Calculated properties

Formula & Symmetry & System & Theory & Remark & Result & measured \\
\hline
trigonal BaCoO$_6$Sc & P312 & with the lattice vectors of BaScIrO$_6$ & PBEsol & - & DOS within ~0.2 eV of E$_F$ 0.611 states/eV per atom; degree of spin polarisation around E$_F$ -99.89 %; maximum site-projected spin moment 1.540 μB & - \\
rhombohedral Co$_2$GeLa$_2$ & R-3m & - & PBEsol & without LO-TO splitting & top zone-centre optical mode 283 cm-1 & - \\
BNH5F & Cmc21 & - & LDA & - & atomic volume 7 Å^3/atom & - \\
tetragonal Mn$_2$PtTi & P4/mmm & 90° spin spiral & PBEsol & - & net magnetic moment μ 0.0 μB/atom & - \\
Hf2SnGeO8 & Cmmm & on the lattice of Hf2TiGeO8 & r²SCAN & - & effective mass of electrons 0.39 mₑ & - \\
cubic OSc$_3$Ti & Pm-3m & - & SevenNet-l3i5 (machine-learned potential) & not the ground state & lowest zone-centre optic mode frequency (negative when imaginary) 134.2 cm-1 & - \\
tetragonal CuFeIr$_6$ & P4/mmm & with the lattice vectors of FePt$_6$Cu & PBEsol & - & net magnetic moment μ 0.4 μB/atom & - \\
cubic GaNiV$_6$ & Pm-3 & - & SevenNet-0 (machine-learned potential) & - & bulk modulus K 164 GPa & - \\
monoclinic CNNbW & Pm & ε$_{biax}$ = -1.5% in the (001) plane & r²SCAN & - & cell length a 5.349 Å; lattice parameter b 3.124 Å; unit-cell parameter c 6.045 Å; mass density 9.952 g/cc; average distance from each atom to its closest neighbor 1.982 Å; minimum distance from W to its nearest neighbors 1.944 Å & - \\
ZnS & P63mc & at 2.5 GPa & HSE06 & - & cell length a 3.793 Å; unit-cell parameter c 43.40 Å; mass density 4.190 g/cc; average distance from each atom to its closest neighbor 2.323 Å; minimum distance from Zn to its nearest neighbors 2.322 Å; longest Zn bond length in the first coordination shell 2.328 Å & ZnS (phase not stated) at ambient pressure: density = 4.09 g/cm³ (298 K, CVD) \\
trigonal Mg$_2$Rh$_2$Sn & P-3m1 & - & PET-OMAD-S (machine-learned potential) & - & bulk modulus K 100 GPa & - \\
rhombohedral COSe & R3m & ε$_{biax}$ = +4.5% in the (10-10) plane & r2SCAN+D3(BJ) & - & lowest zone-centre optic mode frequency (negative when imaginary) 76.49 cm-1 & - \\
Ni3Fe & I4/mmm & - & r²SCAN & - & net magnetic moment μ 1.3 μB/atom & Ni3Fe (Pm-3m): saturation moment per atom = 1.183 μB (magnetic induction) \\
tetragonal Cu$_2$Fe$_5$V & I4/mmm & - & SevenNet-0 (machine-learned potential) & - & E$_{form}$ 0.0 eV atom⁻¹ & - \\
tetragonal N$_4$WZr$_4$ & I4/m & - & r²SCAN & - & mass density 8.805 g/cc; average distance from each atom to its closest neighbor 2.219 Å; cell length a 7.048 Å; unit-cell parameter c 4.592 Å; avg. NN distance at the W site (4 neighbors) 2.201 Å & - \\
cubic Ag$_4$SnSr & F-43m & - & PBEsol & - & calculated band-gap energy 0.0 eV & - \\